1T-SnSe2 (P-3m1), +2.4% biaxial strain in (0001), no Poisson relaxation / PET-OMAD-S+D3(BJ) (machine-learned potential) (remark: without LO-TO splitting) / highest-frequency Γ mode without LO–TO splitting 220 cm⁻¹
SiGe (R-3m), +2% biaxial strain in the (0001) plane, other dimensions held / GGA-PBE / E(ε) − E(0) 10.08 meV/atom / mean in-plane normal stress in the tension-positive convention 3.506 GPa
rhombohedral InGa4AsSb4 (R3m), under biaxial strain of +1% in the (11-20) plane / optB88-vdW / average DOS within approximately ±0.2 eV of the Fermi level 0.052 states/eV per atom
rhombohedral InGa3B4O12 (R32), under biaxial strain of -0.8% in the (0001) plane / GGA-PBE / (0001) out-of-plane strain 0.638 %
Sn2Ge3Si3 (P3m1) / GGA-PBEsol / bulk elastic modulus 65 GPa
monoclinic BaSrHf2O6 (Pm), constrained to the BaSrTi2O6 lattice / rev-vdW-DF2+U / calculated minimum direct band gap 4.042 eV
rhombohedral Ti3Nb2N5 (R-3m) / rSCAN / cell volume per atom 10.0 Å3/atom
orthorhombic PNbO4 (Cmcm) / r²SCAN+D3(BJ)-ATM / G_Hill 89.75 GPa / Young's modulus (Voigt–Reuss–Hill average) 224.2 GPa
wurtzite GaN (P63mc), +3.6% biaxial strain in the (0001) plane / LDA / calculated band gap 1.25 eV; vs experiment: unstrained GaN (wurtzite, P63mc): band gap = 3.4 eV (at Γ)
monoclinic Fe2GaSb (P21), under biaxial strain of -2.4% in the (001) plane / SevenNet-0 (machine-learned potential) / cell volume per atom 14.3 Å3/atom
LiAgF4 (P21/c), +3% uniaxial strain along [100] / PBE+D3(BJ) (remark: doubtful) / average electron effective mass 3.39 m0
orthorhombic MnFeCo3Pd3 (Pmmm), +3% shear, axes [100] and [001] / LDA / nearest-neighbor distance averaged over all atoms 2.491 Å / minimum distance from Pd to its nearest neighbors 2.487 Å / maximum distance from Pd to its first-shell neighbors 2.681 Å
L10 MnGa, under biaxial strain of +1% in the (001) plane / GGA-PBE / magnetization M 1.24 μB per atom
tetragonal Mo3Al5 (P4/mmm) / EAM (force field) / lowest optical phonon frequency at Γ (imaginary shown as negative) 74.62 cm⁻¹
monoclinic CaMgCl4 (P2/m) / r²SCAN+rVV10 / energy relative to the P-3m1 ordering -14.22 meV/atom
tetragonal LaC2 (I4/mmm), constrained to the YC2 lattice / r²SCAN / average DOS within approximately ±0.2 eV of the Fermi level 0.253 states/eV per atom / average Fermi velocity 8.891 10⁵ m/s
NaCu3F7 (C2/c), -3% biaxial strain in the (010) plane / GGA-PBE (remark: doubtful) / max. atomic spin moment ms 0.667 Bohr magnetons / E(ε) − E(0) 10.36 meV/atom / mean in-plane normal stress in the tension-positive convention -4.130 GPa
orthorhombic KSrVO4 (P212121) / PBE+U / cell volume per atom 16.2 Å3/atom; vs experiment: volume = 15.72 Å³/atom (diffraction)
monoclinic Hf2ZrTiSi4 (Pm), under biaxial strain of +1.6% in the (010) plane / TPSS / average DOS within approximately ±0.2 eV of the Fermi level 0.286 states/eV per atom
InSbSe3, two-dimensional crystal / r²SCAN (remark: doubtful) / electron affinity χ 5.15 eV
rhombohedral Ta3Al2C3Si2 (R3m) / GGA-PBEsol / cell volume per atom 12.8 Å3/atom
monoclinic Na2PbGeS4 (C2/m) / PET-OMat-S (machine-learned potential) / cell volume per atom 22.5 Å3/atom
monoclinic Zr3VS8 (P2/m) / PBE+D3(BJ) / formation energy -1.45 eV/atom
trigonal Al2NP (P3m1) / LDA / G_Hill 58.58 GPa / Young's modulus (Voigt–Reuss–Hill average) 151.4 GPa / stiffness matrix element C11 195.6 GPa / stiffness matrix element C12 81.65 GPa / stiffness matrix element C13 70.71 GPa / stiffness matrix element C33 263.2 GPa
orthorhombic Al5NP4 (Imm2), +0.8% uniaxial strain parallel to [010] / GGA-PBE / average electron effective mass 0.45 m0
HfZrTiSiO8 (P2), +2% biaxial strain in the (100) plane / GGA-PBEsol (remark: doubtful) / hole effective mass (harmonic mean over directions) 3.227 m0
tetragonal HfSiO4 (I-4m2) / LDA / lattice parameter a 3.682 Å / cell parameter along the c axis 9.739 Å / ρ_calc 6.805 g cm⁻³ / nearest-neighbor distance averaged over all atoms 1.818 Å; vs experiment: HfSiO4 (hafnon, zircon type, I41/amd): density = 7 g/cm³
ordered AlSe0.5S0.5, two-dimensional crystal / HSE06@PBE / calculated minimum direct band gap 3.491 eV
monoclinic HfZr5N6 (C2/m), under biaxial strain of +0.75% in the (010) plane / PET-OMAD-S (machine-learned potential) / cell volume per atom 11.8 Å3/atom
AlTaO4 (C2/m), +1.5% shear strain between [010] and [001] / GGA-PBE / nearest-neighbor distance averaged over all atoms 1.884 Å / minimum distance from Al to its nearest neighbors 1.840 Å / maximum distance from Al to its first-shell neighbors 2.006 Å
Al2GaP2As (P3m1), -1.5% biaxial strain in the (10-10) plane / GGA-PBEsol / calculated minimum direct band gap 1.514 eV
rhombohedral InGaO3 (R-3), under biaxial strain of +2.4% in the (0001) plane / GLLB-SC / hole effective mass (harmonic mean over directions) 2.473 m0